Compound  Space group  lab value  Theory  Remark  Result
Cs3Cu2I5  Pnma  a = 10.174, b = 11.653, c = 14.362 Å (diffraction, on the paper's own axes)  MS2  -  a 10.264 Å; lattice constant b 11.735 Å; c-axis lattice parameter 14.380 Å
skutterudite CoAs₃  -  a = 8.206 Å (skutterudite, 298 K)  DFT (PBE)  -  a 8.264 Å
tetragonal BiCuOSe  P4/nmm  bulk modulus 83 GPa (powder, synchrotron XRD in diamond anvil cell)  SCAN  -  bulk modulus K 84 GPa
paramelaconite (Cu₄O₃)  -  -  r2SCAN+rVV10  in its own antiferromagnetic order  net magnetic moment μ 0.00 μB per atom